| crystal | space group | case | method | result | observed |
|---|---|---|---|---|---|
| UVC2 | Pnma | - | DFT-r2SCAN | maximum distance from C to its first-shell neighbors 2.451 Å | - |
| ordered inverse spinel dizinc titanate | - | -1.5% (001) biaxial strain | DFT-r2SCAN | atomic volume 11 Å3/atom | unstrained Zn2TiO4 (P4322): volume = 10.81 Å³/atom (diffraction) |
| ZrTiSe3Te | Cm | -1% (100) biaxial strain | rev-vdW-DF2 | DOS within ~0.2 eV of E_F 0.269 states/eV per atom; ΔE vs. the undeformed cell 1.861 meV atom⁻¹; average in-plane stress (tensile positive) -1.136 GPa | - |
| Ru4PtNi | Cm | 38% unlike-species pairs, Cm ordering | DFT-PBEsol | DOS within ~0.4 eV of E_F 1.179 states/eV per atom; energy difference ΔE with respect to the Amm2 ordered configuration 9.322 meV atom⁻¹ | - |